Calculated properties

Na2AgTlF6 (R3), In substituting for Tl, 1 in 4
functional: DD-RSH-CAM
computed largest gap near E$_F$: 6.007 eV
computed energy gap between occupied and unoccupied states: 6.007 eV

lithium orthotantalate (No. 13), N on the O site (5-fold site), on 1 of 16 sublattice sites
functional: HSE06
remark: doubtful
computed largest gap near E$_F$: 2.885 eV
M$_{tot}$ per cell: 1 μ_B
experiment: undoped Li3TaO4 (alloy, Fm-3m): band gap = 4.65 eV

AlB$_2$P$_3$ (No. 25)
functional: TASK
computed largest gap near E$_F$: 0.961 eV
computed energy gap between occupied and unoccupied states: 0.961 eV

BaMnZnF$_6$ (No. 149), neutral vacancy on the F sublattice, supercell of 27 atoms
functional: CAM-B3LYP
computed largest gap near E$_F$: 4.752 eV
computed energy gap between occupied and unoccupied states: 4.752 eV
M$_{tot}$ per cell: 14 μ_B
max. atomic spin moment m$_s$: 4.628 μ_B

SnBiSbTe$_4$, Ge on the Bi site in a sheet, on 1 of 4 sublattice sites
functional: HSE06
computed largest gap near E$_F$: 0.959 eV
computed energy gap between occupied and unoccupied states: 0.000 eV

Ga$_4$Al$_2$BP$_7$ (No. 160), Cd on the Ga site (site 4 of 4), on 1 of 16 sublattice sites
functional: HSE06
remark: doubtful
computed largest gap near E$_F$: 1.136 eV
M$_{tot}$ per cell: 0.000 μ_B
max. atomic spin moment m$_s$: 0.000 μ_B

Mg6CdZnO8 (Cmmm), Cu substituting for Mg (site 2 of 2), 1 in 12
functional: r2SCAN
computed largest gap near E$_F$: 0.952 eV
computed energy gap between occupied and unoccupied states: 0.635 eV

ordered Cd$_{0.875}$Zn$_{0.125}$S$_{0.875}$Te$_{0.125}$ (No. 160), neutral S self-interstitial, supercell of 48 atoms
functional: EV93
remark: doubtful: the cell, or its vacuum, may be too small for this result
computed largest gap near E$_F$: 0.946 eV
computed energy gap between occupied and unoccupied states: 0.946 eV